PET-OMat-S+D3(BJ) (machine-learned potential) predicts that ordered Cd0.6Mg0.4Se0.2Te0.8 [I-4m2] has a lowest optical phonon at the zone centre (negative if imaginary) of 27.56 cm⁻¹. vdW-DF3-opt1 gives RbLi2As [Fm-3m] a theoretical smallest direct gap of 1.460 eV. PBEsol predicts that B2 NiMn ([110] axis strained uniaxially by -0.8%) has a volume of 12 Å³/atom. In the lab, unstrained NiMn (Pm-3m) shows a volume of 13.23 Å³/atom (diffraction). HSE06 predicts that Mn2InB2 [Cmmm] has a volume of 10 Å³/atom. PET-OMat-S (machine-learned potential) gives ZrNb3C3 [R3m] a lowest optical phonon at the zone centre (negative if imaginary) of 84.49 cm⁻¹. HISS+SOC gives ordered In0.5Ga0.5As0.5Sb0.5 [P4mm] (under biaxial strain of +0.75% in the (001) plane) a density of states within about 0.2 eV of the Fermi level of 0.288 states/eV per atom, a mean Fermi velocity of 9.526 10⁵ m/s, an energy relative to the unstrained cell of 0.945 meV/atom and a mean in-plane stress, positive in tension of 0.797 GPa. PBEsol gives Fe3Pt2Pd [P4/mmm] a net moment of 1.6 μB/atom. r2SCAN gives Au2Ni3 [I4/mmm] (at 3 GPa) a lattice constant a of 3.026 Å, a lattice constant c of 14.30 Å, a density of 14.46 g/cm³, a mean distance to the nearest neighbour of 2.535 Å and a mean distance from the Ni site to its first shell of neighbours of 2.688 Å. LDA gives ordered Cs0.2Rb0.2Li0.6Br [Cm] a volume of 27 Å³/atom. PBEsol+D3 gives MgZnSeTe [R3m] a theoretical band gap of 1.5 eV. HSE06 predicts that Sc2HfAg [P4/mmm] has an elastic Debye temperature of 277.6 K. SCAN+rVV10 gives Sr3STe2 [I4/mmm] a volume of 34 Å³/atom. BEEF-vdW gives Cu2Ti [Cmcm] a density of states within about 0.2 eV of the Fermi level of 0.623 states/eV per atom. SCAN+rVV10 gives AlB2-type zirconium diboride ([1-100] axis strained uniaxially by -0.8%) a volume of 10 Å³/atom. In the lab, unstrained ZrB2 (P6/mmm) shows a volume of 10.18 Å³/atom (diffraction). evGW@r²SCAN gives BaGeAs2O8 [C2/m] (-3% biaxial strain in the (001) plane, other dimensions held) a theoretical smallest direct gap of 6.982 eV. CHGNet 0.3.0 (machine-learned potential) gives YNbO4 (yttrium niobate) [P2/c] ([100] axis strained uniaxially by +1.2%) an energy relative to the unstrained cell of 0.998 meV/atom and a uniaxial stress, positive in tension of 2.060 GPa.